Calculated properties

Calculations on ordered AlP0.75As0.25 (R3m, #160) (+6.75% shear deformation between [1-100] and [0001]) with r2SCAN+D3(BJ) yield an average electron effective mass of 0.33 m₀.
With DFT-PBE, we obtain for MgCdZnO3 (Cm, #8) (uniaxially strained by +3% along [001], zero transverse strain) a computed lowest direct band-gap energy E_dir of 0.835 eV.
Calculations on bismuth chromite (P4mm, #99) with DFT-PBE (remark: not the ground state) yield a volume per atom of 12.4 Å³/atom. Measurements on BiCrO3 (C2/c) find a volume of 11.77 Å³/atom (80 K, diffraction).
With DFT-PBEsol, we obtain for InP (R-3m) a formation enthalpy of -0.11 eV/atom. Measurements on InP (F-43m) find a formation enthalpy of -88.7 kJ/mol (298 K).